{"formula": "tantalum telluride (TaTe4)", "sg": "P4/mcc, no. 124", "case": "-1.2% biaxial strain in the (001) plane", "xc": "PET-MAD-S 1.6 (machine-learned potential)", "remark": "without LO-TO splitting", "highest-frequency Γ mode without LO–TO splitting [1/cm]": 167}
{"formula": "Cd6Se5Te", "sg": "Cm, no. 8", "xc": "bond-order (force field)", "remark": "without LO-TO splitting", "highest-frequency Γ mode without LO–TO splitting [1/cm]": 226}
{"formula": "AuSbS2", "sg": "P4mm, no. 99", "xc": "revPBE+D3(BJ)", "remark": "without LO-TO splitting", "highest-frequency Γ mode without LO–TO splitting [1/cm]": 330}
{"formula": "Al4PN3", "sg": "P-43m, no. 215", "xc": "LDA", "remark": "without LO-TO splitting", "highest-frequency Γ mode without LO–TO splitting [1/cm]": 591}
{"formula": "CdSiN2", "sg": "P3m1, no. 156", "case": "on the lattice of ZnSiN2", "xc": "PET-OMAD-S (machine-learned potential)", "remark": "without LO-TO splitting", "highest-frequency Γ mode without LO–TO splitting [1/cm]": 1257}
{"formula": "Ta3SeI7", "sg": "P63mc", "case": "at 4 GPa", "xc": "PET-MAD-S 1.6+D3(BJ) (machine-learned potential)", "remark": "without LO-TO splitting", "highest-frequency Γ mode without LO–TO splitting [1/cm]": 292}
{"formula": "ZrSnS4", "case": "sheet, +0.75% uniaxial strain in its plane, at right angles to a shortest lattice vector", "xc": "PBEsol", "remark": "without LO-TO splitting", "highest-frequency Γ mode without LO–TO splitting [1/cm]": 345}
{"formula": "Ge2SiC", "sg": "P-6m2, no. 187", "case": "at 1 GPa", "xc": "rev-vdW-DF2", "remark": "without LO-TO splitting", "highest-frequency Γ mode without LO–TO splitting [1/cm]": 491}
{"formula": "YLuO3", "sg": "R32", "xc": "MACE-MPA-0+D3(BJ) (machine-learned potential)", "remark": "without LO-TO splitting", "highest-frequency Γ mode without LO–TO splitting [1/cm]": 588}
{"formula": "sodium oxide (NaO)", "sg": "P4_2/mmc, no. 131", "xc": "PET-OMAD-S (machine-learned potential)", "remark": "without LO-TO splitting", "highest-frequency Γ mode without LO–TO splitting [1/cm]": 409, "experiment": "NaO (P-62m): highest zone-centre phonon 793 cm⁻¹ (powder, Raman spectroscopy)"}
{"formula": "wurtzite SiGe", "sg": "P6_3mc, no. 186", "case": "+2.4% biaxial strain in the (10-10) plane", "xc": "PET-OMat-S (machine-learned potential)", "remark": "without LO-TO splitting", "highest-frequency Γ mode without LO–TO splitting [1/cm]": 388, "experiment": "Si0.5Ge0.5 (diamond-type random alloy, Fd-3m): highest zone-centre phonon 490 cm⁻¹ (film, 300 K, Raman scattering)"}
{"formula": "intermetallic RhCoAl2", "sg": "P4/mmm, no. 123", "case": "-0.75% uniaxial strain along [100]", "xc": "RPBE", "remark": "without LO-TO splitting", "highest-frequency Γ mode without LO–TO splitting [1/cm]": 374}